crystal & space group & system & method & remark & result & experimental value \\
\hline
alpha-Si3N4 & P31c & B on Si's site & the study of a defect (r2SCAN, along one configuration coordinate) & - & width of the defect's emission band at half its height, at 300 K 0.65 eV; defect's Huang-Rhys factor 8.1 & - \\
CoSc$_2$Zr & Pnma & - & PBEsol & - & shear modulus 31 GPa; Young's modulus 83 GPa & - \\
Ge$_2$O$_{48}$PdSi$_{21}$(2 0 $\bar{1}$) & C2 & - & r²SCAN & perhaps lowered by a distortion & surface energy 1.63 J/m² & - \\
Ba8Sr23CdO32 & P4/mmm & no spin & PBE0 & - & volume 18.1 Å³ per atom & - \\
CuO$_2$Pr & R$\bar{3}$m & - & r²SCAN & - & formation energy -2.40 eV per atom & - \\
cubic Laves phase HoRh$_2$(3 1 1) & - & - & RPBE & - & adsorption energy of H by RPBE -0.71 eV; adsorption energy of CO by RPBE -2.349 eV; adsorption energy of H less that of CO by RPBE 1.64 eV & - \\
SbV$_2$ & I4/mmm & - & PBEsol & - & bulk modulus 120 GPa & - \\
Y2IrO6 & P21/c & (10-2) surface & r2SCAN+rVV10 & - & semilocal electron affinity 5.95 eV; semilocal ionisation energy 6.58 eV & - \\
Mg$_2$O$_5$Te & C2/c & - & r²SCAN & - & depth of the self-trapped hole's level 2.09 eV; hole self-trapping energy 0.807 eV & - \\
NaInTe2 & I4/mcm & - & HSE06 & - & computed band gap 1.38 eV & - \\
ordered Ba$_{0.5}$Sr$_{0.5}$O & R$\bar{3}$m & - & r²SCAN & - & density 5.57 g/cm³; energy above competing phases 23 meV/atom; cohesive energy 5.22 eV/atom & - \\
LaCu2Ga2 & I4/mmm & - & r2SCAN+rVV10 & - & volume 18.2 Å³ per atom & - \\
BaNb$_2$O$_6$Ti$_2$ & P4/mmm & - & HSE06 & - & formation energy -2.73 eV per atom & - \\
MnRh & Pm$\bar{3}$m & - & r²SCAN & - & volume 14.0 Å³ per atom & volume = 14.10 Å³/atom (diffraction) \\
Sb2Se2S & R-3m & scheme: MBD-FI, parts: layers & HSE06+TS (on r2SCAN+D4's structures) & - & exfoliation energy in HSE06+TS 15.6 meV/Å² & - \\
Ni$_6$TiZn(0 1 1) & Cmmm & - & r²SCAN & - & surface energy 2.04 J/m² & - \\